Simulation summary

Pd2B (Pnnm) by r²SCAN => cell volume per atom 12.7 Å³ per atom; vs lab value: volume = 12.47 Å³/atom (diffraction)
monoclinic Ti$_{2}$SiMoC$_{4}$ (C2/m) by PET-OMat-S (machine-learned potential) => cell volume per atom 9.9 Å³ per atom
cubic nickelous oxide, (001) biaxial strain, ε = -0.8% by revTPSS (remark: not the ground state) => cell volume per atom 9.1 Å³ per atom; vs lab value: unstrained NiO (Fm-3m): volume = 9.12 Å³/atom (diffraction)
trigonal Cd$_{6}$SSe$_{4}$Te (P3m1) by GGA-PBEsol => cell volume per atom 28.7 Å³ per atom
tetragonal Ti$_{2}$Zr$_{2}$O (P4/mmm), (110) biaxial strain, ε = +1.6% by LAK => cell volume per atom 17.8 Å³ per atom
monoclinic NaLiGaSbS$_{4}$ (P2/m) by r²SCAN => cell volume per atom 19.4 Å³ per atom
hexagonal SrAg$_{4}$Zn (P$\bar{6}$m2), (0001) biaxial strain, ε = +1% by r2SCAN+SOC => cell volume per atom 21.3 Å³ per atom
cubic Rb$_{2}$SiH$_{6}$ (Fm$\bar{3}$m) by PET-MAD-S 1.6 (machine-learned potential) => cell volume per atom 14.8 Å³ per atom
Sr2ZrPdO6 (Fm-3m) by GGA-PBEsol => cell volume per atom 12.9 Å³ per atom
tetragonal NbAg$_{3}$Zn$_{2}$ (P4/mmm) by r²SCAN => cell volume per atom 16.1 Å³ per atom
trigonal Ge$_{3}$S$_{2}$Te$_{4}$ (P3m1), at 3 GPa by vdW-DF3-opt2 => cell volume per atom 23.1 Å³ per atom
stannite CuMn$_{2}$InSe$_{4}$, uniaxially strained by -1% along [110] by r²SCAN => cell volume per atom 24.6 Å³ per atom
monoclinic GaAs$_{5}$ (Cc) by rev-vdW-DF2 => cell volume per atom 23.6 Å³ per atom
triclinic HfTi$_{7}$O$_{16}$ (P1), uniaxially strained by -2% along [001] by PET-MAD-S 1.6 (machine-learned potential) => cell volume per atom 11.0 Å³ per atom
monoclinic AuCu$_{3}$Sn$_{4}$ (C2/m), (100) biaxial strain, ε = -2.4% by GGA-PBEsol => cell volume per atom 18.8 Å³ per atom
TiV3Mn4 (Pmmm) by PET-OMat-S (machine-learned potential) => cell volume per atom 12.2 Å³ per atom